IrGe (iridium germanide) (space group Pnma)
functional: r²SCAN
formation energy: -0.34 eV atom⁻¹
expt.: formation enthalpy -0.343 eV per atom (by direct synthesis calorimetry)

Ti2Co2SnTe (titanium cobalt tin telluride) (space group P-4m2)
functional: r2SCAN+rVV10
formation energy: -0.56 eV atom⁻¹

FeO14P4RuZn2 (space group P-1)
functional: r2SCAN+rVV10
formation energy: -2.03 eV atom⁻¹

PbSeO4 (space group I41/a)
functional: r²SCAN
formation energy: -1.03 eV atom⁻¹
expt.: PbSeO4 (P21/c): formation enthalpy -609.2 kJ/mol, or -1.052 eV/atom (298 K)

cadmium orthosilicate (space group R-3)
functional: r2SCAN+rVV10
formation energy: -2.04 eV atom⁻¹

pyrochlore yttrium pyrogermanate (space group Fd-3m)
functional: HSE
formation energy: -2.71 eV atom⁻¹

CuInS2SeZr (space group Cmcm)
functional: r²SCAN
formation energy: -1.05 eV atom⁻¹

Na2ZnSnO4 (space group Pc)
functional: r²SCAN
formation energy: -1.74 eV atom⁻¹